Calculated properties

Q: What does PBE+D3(BJ) give for ordered WS$_{1.25}$Te$_{0.75}$ (#8) ((100)-plane biaxial strain: -3.6%)?
A: The d$_{max}$ from W to its first coordination shell is 2.723 Å and the strain perpendicular to the (100) plane is 1.514 %.

Q: What does DFT (PBEsol) give for HfCoNiSi$_{2}$ (#129)?
A: The unit-cell edge length a is 3.699 Å, the c lattice constant is 9.569 Å, the crystallographic density D$_{x}$ is 8.937 g/cm3 and the average nearest-neighbour interatomic distance is 2.352 Å.

Task: estimate the MACE-MPA-0 (machine-learned potential) result for rock-salt LuBi (#225).
Answer: volume per atom 29.9 Å³/atom

Task: estimate the EAM (force field) result for TaWMoNi (#216).
Answer: compression modulus 217 GPa

Q: What does HSE06 hybrid DFT give for a sheet of ZrPtSe2Te2?
A: The calculated smallest valence-to-conduction band gap at the same k-point is 1.160 eV.

Task: estimate the DFT (PBEsol) result for BaCl$_{2}$ (#189) (ε_[11-20] = -1.5%, uniaxial).
Answer: harmonic mean of the directional hole effective masses 1.085 m0, energy relative to the unstrained structure 0.805 meV atom⁻¹ and uniaxial tensile stress (negative in compression) -0.616 GPa

Q: What does DFT (PBE) give for AlVO4 (P63mc)?
A: The volume per atom is 21.5 Å³/atom.

Task: estimate the PBE+U result for BeNi$_{2}$O$_{4}$ (#227).
Answer: magnetic moment per atom 0.29 Bohr magnetons per atom

Task: estimate the DFT (PBEsol) result for RbSO2F (P21/m).
Answer: calculated E$_{g}$ 4.10 eV

Q: What does MEAM (force field) give for TiN ((001)-plane biaxial strain: +2.25%)?
A: The volume per atom is 9.9 Å³/atom.
Measurements on unstrained TiN (Fm-3m) find a volume of 9.51 Å³/atom (diffraction).

Q: What does r2SCAN meta-GGA give for ScAuGe (P63mc) (+2% biaxial strain in the (11-20) plane)?
A: The strain perpendicular to the (11-20) plane is -1.802 %.

Q: What does DFT (PBEsol) give for a 2D sheet of Zr$_{3}$SSe$_{2}$Te$_{3}$ (remark: doubtful)?
A: The work function φ is 5.09 eV.

Task: estimate the DFT (PBEsol) result for ordered Si$_{0.5}$Ge$_{0.5}$ (#40) (+2% [010] uniaxial strain, lateral dimensions fixed).
Answer: energy relative to the unstrained structure 3.612 meV atom⁻¹ and uniaxial tensile stress (negative in compression) 2.688 GPa

Q: What does r2SCAN meta-GGA give for chalcopyrite AgInSe$_{2}$ (#122) ((001)-plane biaxial strain: +2%) (remark: without LO-TO splitting)?
A: The highest optical phonon frequency at Γ is 207 1/cm.
Experiment gives unstrained AgInSe2 (I-42d) a highest zone-centre phonon of 219 cm⁻¹ (single crystal, polarised far-infrared reflectivity at room temperature).

Q: What does optB88-vdW give for LaScAl$_{2}$O$_{6}$ (#155)?
A: The ΔE$_{f}$ is -3.58 eV per atom.

Task: estimate the DFT (PBE) result for marcasite-type RuP$_{2}$.
Answer: calculated smallest valence-to-conduction band gap at the same k-point 0.954 eV